We ran LDA on NbSbBr in P6̄m2 (+1% isotropic strain within the (0001) plane) and found that its density of states within about 0.2 eV of the Fermi energy is 0.691 states/eV per atom.
We ran LDA on AgLiTaNbO6 in R3 and found that its ΔEf is -2.61 eV atom⁻¹.
When V2MnFe in P4/mmm is calculated with vdW-DF-C09, the density of states within about 0.2 eV of the Fermi energy is 0.950 states/eV per atom, the Fermi velocity averaged over the Fermi surface is 2.534 10⁵ m/s, the spin polarization P close to the Fermi level is 42.80 % and the largest single-site spin moment (m_max) is 0.631 μ_B.
When GaInNSb in R3m is calculated with r²SCAN+rVV10, the density of states within about 0.2 eV of the Fermi energy is 0.203 states/eV per atom.
We ran PBE on K₄P₃Br₃ in Cm (remark: doubtful) and found that its d_max from K to its first coordination shell is 4.161 Å.
We ran RPBE on Al₂PSb in R3m (at p = 1 GPa) and found that its volume is 25.4 Å3/atom.
When CdS in P6₃mc (+0.75% strain applied along the [0001] axis) is calculated with HSE06@PBE, the computed band gap Eg is 2.05 eV. Measurements on unstrained CdS (wurtzite, zincblende) find a band gap of 2.42 eV (300 K, direct).
We ran PBE+D3(BJ) on Ga6Al2TeSe7 in P3m1 and found that its average electron effective mass is 0.37 m_0.
We ran PBE on ZnCr₂O₄ in I4₁/amd and found that its volume is 10.6 Å3/atom. Experiment gives ZnCr2O4 (Fd-3m) a volume of 10.32 Å³/atom (298 K, diffraction).
We ran PBEsol on LiAlPI in P6₃mc (+2% (0001) biaxial strain, out-of-plane dimension fixed) (remark: doubtful) and found that its density of states within about 0.2 eV of the Fermi energy is 0.166 states/eV per atom.
When BiS₂ in P6₃/mmc is calculated with r²SCAN+D3(BJ), the ΔEf is 0.00 eV atom⁻¹.
We ran PBEsol on Rh2O3 in R-3c (+1.5% biaxial strain in the (10-10) plane, other dimensions held) and found that its nearest-neighbor distance averaged over all atoms is 2.053 Å, its shortest O nearest-neighbour distance is 2.052 Å and its d_max from O to its first coordination shell is 2.089 Å.